DFT results

1. rock salt calcium sulfide (space group Fm-3m), -1% uniaxial strain along [001]: revPBE volume per atom 24 A^3/atom [observed: unstrained CaS (Fm-3m): volume = 23.03 Å³/atom (diffraction)]
2. nickel tungstate (NiWO<sub>4</sub>) (space group P2/c), -2.4% uniaxial strain along [001]: mBJ total magnetic moment per atom 0.3 μB per atom
3. Cd<sub>3</sub>BN<sub>3</sub> (space group P4/mmm), +1% uniaxial strain along [100]: DFT-PBEsol volume per atom 13 A^3/atom
4. Li<sub>4</sub>TaBiNb<sub>2</sub>O<sub>12</sub> (space group R3), -1.5% uniaxial strain along [0001]: DFT-PBEsol (remark: doubtful) hole effective mass (harmonic mean over directions) 2.971 m_e
5. B2 nickel monoaluminide, at 4 GPa: DFT-r2SCAN a 2.841 angstrom, ρ<sub>calc</sub> 6.204 g/cm^3, average nearest-neighbor distance 2.460 angstrom, d<sub>min</sub>(Ni–first shell) 2.460 angstrom, d<sub>max</sub> from Ni to its first coordination shell 2.460 angstrom, ΔV/V<sub>0</sub> -2.130 % [observed: NiAl (CsCl type, Pm-3m) at ambient pressure: a = 2.88 Å (298 K); NiAl (Pm-3m) at ambient pressure: density = 5.86 g/cm³]
6. hafnium tetrachloride (HfCl<sub>4</sub>) (space group P2/c), +1.5% biaxial strain in the (001) plane: PET-OMat-S+D3(BJ) (machine-learned potential) E<sub>strain</sub> 0.710 meV per atom, average in-plane stress (σ<sub>xx</sub> + σ<sub>yy</sub>)/2 (tensile > 0) 0.255 GPa
7. AgCu<sub>2</sub>Sn (space group P-6m2): PET-OMat-S (machine-learned potential) elastic stiffness c44 34.17 GPa, VRH Poisson's ratio 0.425
8. Co<sub>4</sub>AlSiO<sub>8</sub> (space group F-43m), -2.4% uniaxial strain along [111]: DFT-PBE a 8.193 angstrom, ρ<sub>calc</sub> 5.061 g/cm^3, average nearest-neighbor distance 1.804 angstrom, d<sub>min</sub>(O–first shell) 1.673 angstrom, d<sub>max</sub> from O to its first coordination shell 1.776 angstrom, strain averaged over the two transverse directions 0.778 %